With r²SCAN, we obtain for the (210) surface of cubic Nb3Te (space group Pm-3n) a surface energy γ of 1.90 J/m2.

Calculations on monoclinic MgNiP4O12 (space group C2/c) with r2SCAN+U yield a maximum on-site magnetic moment of 1.74 μB, a magnetisation μ_0M of 0.00 T and a min(E_non-FM) − E_FM of -2 meV per magnetic atom.

Calculations on Cu2InAlSe3S (space group P1) with DD-r2SCANH with spin-orbit coupling yield an excess of the smallest direct bandgap over the fundamental bandgap at the DD-r2SCANH level of 0.00 eV.

Calculations on paraelectric Sn2P2S6 with strained cells' stresses (r2SCAN+rVV10) yield a longitudinal modulus C_L as entered in AMSET of 46 GPa.

Calculations on monoclinic Bi2InO4F (space group C2/m) with r²SCAN yield a m_e* of 0.53 m0.

Calculations on hexagonal Sr4Cd3Si5 (space group P63/mmc) with r²SCAN yield a formation energy of -0.41 eV atom⁻¹.

Calculations on the (110) surface of orthorhombic AgCd2GaS4 (space group Pmn21) with r2SCAN+rVV10 yield a surface energy γ of 0.47 J/m2.

With r²SCAN, we obtain for tetragonal CuHg2GaS4 (space group I-42m) a Debye-averaged speed of sound of 2.10 km s⁻¹, a highest acoustic velocity v_max over all propagation directions of 4.19 km s⁻¹, a minimum sound velocity over all directions of 1.49 km s⁻¹, a polycrystalline specific acoustic impedance ρv_L of 24.8 MRayl and a minimum lattice thermal conductivity at 300 K (Cahill model) of 0.52 W/(m K).

With r²SCAN, we obtain for L11 NiCu (space group R-3m) a width of the hyperbolic energy window of 0.00 eV, a chroma √(a*² + b*²) of 4, a L* of 83.8, a CIE a* of 0.00, a b* (yellowness/blueness) of 4 and a lowest principal plasma energy of 5.39 eV.

With r²SCAN, we obtain for orthorhombic NaMoN2 (space group Pbca) (remark: the magnetic order is undecided) a maximum on-site magnetic moment of 0.30 μB, a magnetisation μ_0M of 0.00 T, a Fermi-level spin polarization magnitude of 0.00 % and a min(E_non-FM) − E_FM of -2 meV per magnetic atom.

Calculations on orthorhombic Ba2YInTe5 (space group Cmc21) with r²SCAN yield a formation energy of -1.58 eV atom⁻¹.

With PBEsol, with HSE06's band energies, we obtain for monoclinic Al5As3Se3 (space group Cm) (carriers: both) a momentum relaxation time τ_m for holes of 5 fs, a thermopower magnitude at a hole density of 10¹⁸ cm⁻³ from the same model of 550 uV/K, a HSE06 valence-band density-of-states mass of 2.78 m0 and an ambipolar mobility of 17.9 cm²/(V s).

With r²SCAN, we obtain for orthorhombic Nd3NSe3 (space group Pnma) (remark: 4f levels left out) a calculated E_P at the smallest direct gap of 0.00 eV.

With a thermal average over PBEsol's bands (fitted to HSE06's), we obtain for tetragonal CsSH (space group I4/m) an electron conductivity effective mass of 0.62 m0.

Calculations on orthorhombic Tb3ReB7 (space group Cmcm) with r²SCAN yield a density of 9.30 g/cm3, an E_compound − E_competing phases of -25 meV per atom and a DOS at the Fermi level of 0.32 per eV per atom.

Calculations on monoclinic Ni4CoO8 (space group C2/m) with HSE yield a net magnetic moment μ of 0.00 μB/atom.

Calculations on Bi3In5Se12 (space group Ia-3d) with HSE06+D3 yield a calculated E_g^dir of 2.05 eV, a calculated energy gap including spin-orbit interaction of 1.54 eV, a density of 6.64 g/cm3 and an E_compound − E_competing phases of 84 meV per atom.

Calculations on the (103) surface of Mo7Tc (space group P4/mmm) with r²SCAN yield a surface energy γ of 3.19 J/m2.

With r²SCAN, we obtain for tetragonal Sc3Te4 (space group I4/mmm) a cell volume per atom of 28.4 Å3/atom.

Calculations on trigonal Fe6Ga2Al (space group P-3m1) with r²SCAN yield a shear modulus G of 44 GPa and a Young modulus of 121 GPa.

Calculations on tetragonal Ag2CdSiTe4 (space group I-4) (temperature: 300) with r2SCAN+rVV10 yield a phonon thermal conductivity along the c axis at 300 K from r2SCAN Boltzmann transport calculations of 0.72 W/(m K).

With HSE, we obtain for Suzuki-type Li6MgBr8 a calculated band gap of 5.97 eV.

With DD-RSH-CAM with spin-orbit coupling, we obtain for orthorhombic Rb2S5 (space group P212121) a calculated band gap of 3.77 eV.

With r²SCAN, we obtain for tetragonal Sr2NbO4 (space group I4/mmm) a maximum on-site magnetic moment of 0.29 μB, a magnetisation μ_0M of 0.00 T, a Fermi-level spin polarization magnitude of 0.00 % and a min(E_non-FM) − E_FM of -6 meV per magnetic atom.

Calculations on rhombohedral Na3WO3F3 (space group R3) with HSE yield a cell volume per atom of 13.5 Å3/atom.

Calculations on monoclinic Na2MnGeO4 (space group Pc) with HSE06, on the structure from r2SCAN, of the electrons alone, at long wavelengths yield a birefringence of 0.025 and a RI of 1.659.

With HSE, we obtain for chalcopyrite ZnGeAs2 (space group I-42d) a cell volume per atom of 22.8 Å3/atom. As measured, it has a volume of 22.40 Å³/atom (diffraction).

With r²SCAN, we obtain for tetragonal Ta4Mo (space group I4/mmm) a density of 15.58 g/cm3, an E_compound − E_competing phases of 20 meV per atom, an atomization energy per atom of 7.57 eV atom⁻¹ and a DOS at the Fermi level of 1.08 per eV per atom.

With r²SCAN, we obtain for orthorhombic K3Hg11 (space group Immm) a bulk modulus B_0 of 17 GPa.

With Boltzmann equation in r2SCAN+rVV10, we obtain for tetragonal Ga2SnTe (space group I-42d) a relative coherence contribution to the lattice thermal conductivity at 300 K (BTE, r2SCAN) of 2.00 %, a lattice thermal conductivity anisotropy ratio κ_max/κ_min at 300 K (BTE, r2SCAN) of 1.15, a 300 K lattice thermal conductivity (LTC) in the lowest-κ direction from r2SCAN Boltzmann transport calculations of 8.45 W/(m K), a r2SCAN Boltzmann-equation mean phonon linewidth relative to frequency at 300 K of 1.20 % and an average lattice thermal conductivity at 300 K (r2SCAN+rVV10) of 9.3 W/(m K).

Calculations on orthorhombic BiMoO4 (space group Cmcm) with HSE yield a cell volume per atom of 13.4 Å3/atom.

Calculations on monoclinic Cu3V2O8 (space group P21/c) with r2SCAN+U yield a density of 4.68 g/cm3 and an E_compound − E_competing phases of -3 meV per atom. In experiments on Cu3V2O8 (mcbirneyite, P-1), the density is 4.5 g/cm³ (calculated from X-ray cell).